According to HSE06+D3, Hf2Sn2Se5S in Pmn21 has a theoretical least direct gap of 1.11 eV, a density of 6.87 g/cm³ and an energy above competing phases of 7 meV/atom. At the r2SCAN+U level, NaTiF3 in Fddd shows a theoretical least direct gap of 1.47 eV. At the HSE06 level, AgCuAl2Te4 in I-4 shows a theoretical least direct gap of 2.13 eV. At the HSE06+D3 level, FrAlHBr3 in Pnma shows a theoretical least direct gap of 6.38 eV and a density of 4.09 g/cm³. According to HSE06, InGa4BiSb4 in I-4 has a theoretical least direct gap of 0.30 eV. According to HSE06, mohite (dicopper tin trisulfide) has a theoretical least direct gap of 0.59 eV. According to HSE06, LuZnON in P4/nmm has a theoretical least direct gap of 1.80 eV and a density of 8.84 g/cm³. At the HSE06 level, NaInSn2 in P212121 shows a theoretical least direct gap of 0.70 eV. At the r2SCAN+D4 level, dichlorine monoxide in I41/amd shows a theoretical least direct gap of 1.43 eV. At the r2SCAN+rVV10 level, ScCr2N3 in P-3m1 shows a theoretical least direct gap of 1.54 eV. At the r2SCAN+U level, Sm2Mn3O8 in C2/m (remark: 4f levels left out) shows a theoretical least direct gap of 0.60 eV. According to r2SCAN+rVV10, CsBr2 in I4/mmm has a theoretical least direct gap of 2.12 eV. At the HSE06 level, RbYS2 in R-3m shows a theoretical least direct gap of 4.02 eV and a density of 3.62 g/cm³. At the r2SCAN level, FrRbHfF6 in Cm shows a theoretical least direct gap of 7.74 eV. According to HSE06, NaScRhAs in F-43m has a theoretical least direct gap of 0.10 eV. At the r2SCAN level, Na4Bi2O5 in P-3m1 shows a theoretical least direct gap of 2.38 eV. According to HSE06+D3, HBr2 in P-1 has a theoretical least direct gap of 3.69 eV and a density of 3.46 g/cm³. According to HSE06, Ac2ZrO4I2 in I4/mmm has a theoretical least direct gap of 3.96 eV. At the HSE06 level, FrAgAt2 in I4/mcm shows a theoretical least direct gap of 2.59 eV. According to HSE06, HfO2 in P4/nbm has a theoretical least direct gap of 5.91 eV, a density of 10.64 g/cm³ and an energy above competing phases of 58 meV/atom. Experimentally, HfO2 (monoclinic, P21/c) has a smallest direct gap of 5.61 eV (powder, 300 K, diffuse reflectance). Experimentally, HfO2 (tetragonal, P42/nmc) has a density of 10.01 g/cm³ (theoretical density). According to r2SCAN+rVV10, titanyl chloride in Imm2 has a theoretical least direct gap of 2.24 eV. According to HSE06, Zr2O3Te in P4/nmm has a theoretical least direct gap of 1.81 eV. At the HSE06 level, Ba3Cd2Sb2Te2 in P-3m1 shows a theoretical least direct gap of 0.77 eV. According to r2SCAN, NaAg3Bi2O6 in P6322 has a theoretical least direct gap of 1.60 eV.